Simulation summary

- ZnCuS2 [#115]: DFT-LDA bulk modulus 92 GPa
- YRhZn4 [#216], Sc replacing Y, 1 of 4 replaced: DFT (PBEsol) substitution energy 0.0 eV
- BaSbO3 [#12]: DFT-LDA energy of formation -2.5 eV per atom
- TiTe2 [#186], freestanding sheet, 2 ML: HSE06+D3(BJ) (remark: doubtful: the result may have an error that comes from the set-up or the analysis) work function 4.8 eV [lab value: TiTe2 (1T-CdI2 type, P-3m1): work function 5.5 eV ((001) face, very-low-energy electron diffraction)]
- SrCaCu2F8 [#82], Ga replacing Cu (site 2 of 2), 1 of 8 replaced: DD-r2SCANH (remark: doubtful) calculated widest gap near the Fermi level 4.649 eV
- Zr2Ti2C3(001) slab [#12], thickness t = 5.3 Å: r2SCAN+rVV10 calculated band gap 0.0 eV
- Nb6Mo5Ge [#12], neutral antisite Ge on the Mo sublattice (site 2 of 3), 24-atom supercell: AM05 density of states within about 0.4 eV of the Fermi level 0.616 states/eV per atom
- TiIrCo4 [#216]: r2SCAN meta-GGA (remark: doubtful) elastic constant C44 100.8 GPa, largest spin moment on one atom 1.888 μB, Poisson's ratio (Hill average) 0.315
- MgPb3S4 [#166]: HSE06 hybrid DFT calculated widest gap near the Fermi level 0.807 eV, calculated gap between filled and empty levels 0.807 eV
- Zr2TiPdTe8, neutral Te vacancy (site 6 of 8) in a sheet, 36-atom cell: r2SCAN+D3(BJ) work function 4.7 eV
- Ga5Al2P3Sb4 [#8], Zn replacing Ga (site 3 of 5), 1 of 15 replaced: r2SCAN meta-GGA lattice constant a 7.143 Å, lattice constant b 4.124 Å, lattice constant c 23.90 Å, mean distance from the doped site to its 4 nearest neighbours 2.567 Å, change in volume per atom -0.508 %
- LiSc2BiO6 [#146], Sb replacing Bi, with 25% antimony: AM05 calculated widest gap near the Fermi level 2.352 eV, calculated gap between filled and empty levels 2.352 eV
- TaCo5 [#65]: PET-OMat-S (machine-learned potential) bulk modulus 195 GPa
- Li2TlI3 [#115]: HISS volume 34 Å³ per atom
- BaUO4 [Pbcm], neutral O vacancy (site 2 of 3), 24-atom cell: SOGGA11 net spin moment of the cell 2.001 μB, largest spin moment on one atom 0.617 μB
- Fe2RhAu(100) slab [#139], thickness t = 5.7 Å: PBEsol+SOC net moment 1.7 μB per atom
- TiV2, (10-10)-cut slab, thickness ~13 Å, Zn replacing the outermost V atoms: DFT (PBEsol) work function 4.1 eV
- In2SSe2 [#12]: HSE06+D3(BJ) (remark: doubtful) hole mass (harmonic mean over directions) 0.715 m_e
- TaCrAlC(10-10) slab [#186], thickness t = 10.3 Å: r2SCAN meta-GGA work function 4.3 eV
- TiCu2Ge [#123], neutral vacancy on the Cu sublattice, 32-atom supercell: r2SCAN meta-GGA mean outward shift of the defect site's first shell of neighbours -0.015 Å, largest shift of a host atom 0.065 Å
- Mg3ZrPd4 [#123], neutral vacancy on the Mg sublattice (14-fold site), 32-atom supercell, referenced to the pure elements: BEEF-vdW defect formation energy 2.0 eV
- Y3ScIn2N6 [#47]: SevenNet-l3i5 (machine-learned potential) bulk modulus 159 GPa
- monoclinic WP2, Ag replacing W, with 10% silver: optB88-vdW density of states within about 0.4 eV of the Fermi level 0.376 states/eV per atom
- Ca2AgO6I [#146], Pd replacing Ag, 1 of 4 replaced: r2SCAN meta-GGA (remark: doubtful: it includes the strain energy of another functional's geometry) substitution energy 1.4 eV